DFT-PBEsol run on ordered KPbAs0.5Sb0.25P0.25 (Cm) finished: volume = 33 Å³/atom
MACE-MPA-0 (machine-learned potential) run on SrAlB2O6 (R-3), 8 GPa (remark: doubtful: it relaxed to a cell whose proportions differ from the given one's by over 8%) finished: volume = 11 Å³/atom
GAM run on bcc Ta, -0.5% isotropic strain within the (111) plane finished: volume = 18 Å³/atom [experiment: unstrained Ta (Im-3m): volume 18.06 Å³/atom (diffraction)]
DFT (LDA) run on La2Ag3AlSn4 (P-4m2) finished: volume = 23 Å³/atom
DFT-HSE06 run on Ir3WO8 (Immm) finished: volume = 11 Å³/atom
DFT-r2SCAN run on SrMgNiPdSi2 (P21/m) finished: volume = 18 Å³/atom
DFT-r2SCAN run on NbRu2Al (Fm-3m) finished: volume = 15 Å³/atom [experiment: volume 14.43 Å³/atom (diffraction)]
HSE12s run on FePt3 (I4/mmm), +1.5% isotropic strain within the (001) plane (remark: doubtful) finished: volume = 15 Å³/atom [experiment: unstrained FePt3 (Pm-3m): volume 14.42 Å³/atom (diffraction)]